Within vdW-DF2, chalcopyrite-type zinc silicon phosphide (-2% [110] uniaxial strain) is found to have a calculated lowest direct band-gap energy E_dir of 1.742 eV. In the lab, unstrained ZnSiP2 (I-42d) shows a smallest direct gap of 3.03 eV (80 K, thermoreflection). cubic ceria (+1% biaxial strain parallel to (111)) was studied in optPBE-vdW, where its lowest optical phonon frequency at Γ (imaginary shown as negative) equals 251.0 cm^-1. triclinic Au₂HPS₄ (#1) (+2% biaxial strain parallel to (001)) was studied in HSE, where its calculated band gap equals 3.15 eV. Within r²SCAN, monoclinic KAuICl (#8) is found to have a V/N of 44.8 Å³ per atom. rhombohedral CsInBr₂ (#166) was studied in LDA, where its ΔH_f equals -1.39 eV/atom. Within rev-vdW-DF2, hexagonal ZnSe (zinc selenide) (#194) is found to have a V/N of 19.5 Å³ per atom. When ZnSe (F-43m) is measured, the volume is 22.55 Å³/atom (diffraction). Within LDA, triclinic AgInCl₃Br (#1) (remark: doubtful) is found to have a hole conductivity effective mass (directional harmonic mean) of 1.075 m0. Within TASK, trigonal Ge₃C (#156) is found to have a calculated band gap of 0.00 eV. orthorhombic AlNbO₄ (aluminum niobate) (#30) (+2.4% [100] uniaxial strain, lateral dimensions fixed) was studied in HSE06+BSE, where its ground-state direct-exciton binding energy equals 0.861 eV, its lowest bright exciton energy equals 4.076 eV and its RI at 589 nm (incl. excitons) equals 2.288. Within r²SCAN+D3(BJ)-ATM, monoclinic In₂S₃ (indium sulfide) (#8) is found to have a V/N of 23.0 Å³ per atom. In the lab, In2S3 (R-3c) shows a volume of 21.83 Å³/atom (diffraction). Within SCAN, LaGe2TaO8 (I-4m2) is found to have a ΔH_f of -2.50 eV/atom. trigonal SrPbSeO₆ (#149) was studied in PET-OMat-S (machine-learned potential), where its lowest optical phonon frequency at Γ (imaginary shown as negative) equals 85.50 cm^-1.